{"compound": "TiMnSnSb", "space_group": "P3m1, No. 156", "method": "r2SCAN+rVV10", "average volume per atom [Å³/atom]": 21.3}
{"compound": "KAcTe2", "space_group": "R-3m, No. 166", "method": "GGA-PBEsol", "average volume per atom [Å³/atom]": 40.0}
{"compound": "BeF2", "space_group": "Fd-3m, No. 227", "method": "an optimally tuned hybrid (PBE-based)", "calculated energy difference ΔEg between the smallest direct and fundamental band gaps using the optimally tuned (OT) hybrid [eV]": 0.00, "tuned short-range exact-exchange mixing parameter [%]": 50.7, "Wannier spread Ω of the orbital used for tuning [Å²]": 0.98}
{"compound": "Bi2Te3", "space_group": "C2/m", "method": "GGA-PBE", "total magnetic moment per atom [Bohr magnetons per atom]": 0.00}
{"compound": "Li4Ni3CoO8", "space_group": "C2/m", "method": "r²SCAN", "total magnetic moment per atom [Bohr magnetons per atom]": 0.19}
{"compound": "Ba2NiTeO6", "space_group": "Fm-3m, No. 225", "experiment": "Ba2NiTeO6 (R-3m): volume = 13.87 Å³/atom (diffraction)", "method": "r2SCAN+U", "average volume per atom [Å³/atom]": 13.4}
{"compound": "CsTcH8", "space_group": "P21, No. 4", "method": "r²SCAN", "net Bader charge of hydrogen [e]": -0.23}
{"compound": "Sr5TeS4", "space_group": "R-3m", "method": "r²SCAN", "average volume per atom [Å³/atom]": 29.4}
{"compound": "Mn2Br3Cl3", "space_group": "R3, No. 146", "method": "r2SCAN+rVV10", "calculated density [g/cm³]": 3.77, "cohesive energy [eV per atom]": 3.06}
{"compound": "URhGa5", "space_group": "P4/mmm, No. 123", "method": "r²SCAN", "calculated density [g/cm³]": 9.05, "energy relative to competing phases [meV atom⁻¹]": -35, "cohesive energy [eV per atom]": 4.13, "total DOS at the Fermi energy [per eV per atom]": 0.38}
{"compound": "V2SiO7", "space_group": "I-4, No. 82", "method": "GGA-PBE", "total magnetic moment per atom [Bohr magnetons per atom]": 0.00}
{"compound": "ZrOTe", "space_group": "Cmcm, No. 63", "method": "r2SCAN+rVV10", "total magnetic moment per atom [Bohr magnetons per atom]": 0.00}
{"compound": "TlSn2Br5", "space_group": "I4/mcm, No. 140", "method": "r2SCAN+rVV10", "average volume per atom [Å³/atom]": 30.6}
{"compound": "ZrNi4Sb", "space_group": "F-43m", "method": "r²SCAN", "average volume per atom [Å³/atom]": 13.6}
{"compound": "Pb2(SeO4)F2", "space_group": "C2/c", "method": "r2SCAN+rVV10", "G-modulus [GPa]": 19, "E [GPa]": 53}
{"compound": "La3Co2N3", "space_group": "I4/mmm, No. 139", "method": "r²SCAN", "average volume per atom [Å³/atom]": 17.1}
{"compound": "Fe3Zn", "space_group": "Pm-3m, No. 221", "system": "double counting: fixed, kelvin: 600", "method": "PBEsol+DMFT at 600 K with a fixed double counting", "magnetic-ion share of the DMFT DOS at the gap edge where that share is smaller (0 if gapless or if a wide band sets the gap) [%]": 0.0}
{"compound": "KTl2(CO3)Cl", "space_group": "P63/mmc, No. 194", "method": "r2SCAN+rVV10", "average volume per atom [Å³/atom]": 19.5}
{"compound": "TlBiO2I", "space_group": "P4/mmm, No. 123", "method": "r2SCAN+rVV10", "calculated density [g/cm³]": 8.83, "energy relative to competing phases [meV atom⁻¹]": 14, "cohesive energy [eV per atom]": 3.44}
{"compound": "MnO(OH)2", "space_group": "Ama2, No. 40", "method": "r2SCAN+U", "formation energy from the elements [eV per atom]": -1.34}
{"compound": "RbAu3S2", "space_group": "P-3m1, No. 164", "method": "r²SCAN", "average volume per atom [Å³/atom]": 28.2}
{"compound": "La2TeO6", "space_group": "P21/c, No. 14", "system": "spin polarization neglected", "method": "r2SCAN+rVV10", "formation energy from the elements [eV per atom]": -2.75}
{"compound": "Ba3CoFe2O9", "space_group": "P63mc, No. 186", "method": "r²SCAN", "site magnetic moment (max.) [μB]": 3.60, "magnetization [T]": 0.00, "energy of the lowest non-ferromagnetic order relative to the ferromagnetic state [meV per magnetic atom]": -7}
{"compound": "CrGeTe3", "space_group": "R-3, No. 148", "experiment": "ordered moment = 3 μB (layered van der Waals crystal, ferromagnetic, single crystal, for Cr, 10 K, magnetization), net moment = 0.6 μB/atom (roughly, at 2 K, by SQUID magnetometry, on a single crystal)", "method": "r2SCAN+rVV10", "site magnetic moment (max.) [μB]": 3.20, "magnetization [T]": 0.25, "energy of the lowest non-ferromagnetic order relative to the ferromagnetic state [meV per magnetic atom]": 2}
{"compound": "Ca4MgO5", "space_group": "R-3m, No. 166", "method": "HSE", "calculated E_gap [eV]": 5.47}
{"compound": "CaYH5", "space_group": "P4/mmm", "method": "r2SCANh", "formation energy from the elements [eV per atom]": -0.65}
{"compound": "berlinite AlPO4", "space_group": "P3121", "experiment": "density = 2.64 g/cm³ (berlinite)", "method": "HSE", "calculated minimum direct band gap [eV]": 7.74, "calculated density [g/cm³]": 2.51, "energy relative to competing phases [meV atom⁻¹]": 8}
{"compound": "EuAu6Si3", "space_group": "C2/m, No. 12", "method": "r²SCAN", "formation energy from the elements [eV per atom]": -0.30}
{"compound": "FeVTe", "space_group": "F-43m, No. 216", "method": "GGA-PBEsol", "total magnetic moment per atom [Bohr magnetons per atom]": 0.33}
{"compound": "Na3La3Mo20S46", "space_group": "P1", "method": "r2SCAN+rVV10", "formation energy from the elements [eV per atom]": -1.15}
{"compound": "AgNiF3", "space_group": "Cmmm, No. 65", "method": "r2SCAN+U", "calculated minimum direct band gap [eV]": 1.78}
{"compound": "Sr2NiRuO6", "space_group": "I4/m, No. 87", "method": "r2SCAN+U", "total magnetic moment per atom [Bohr magnetons per atom]": 0.40}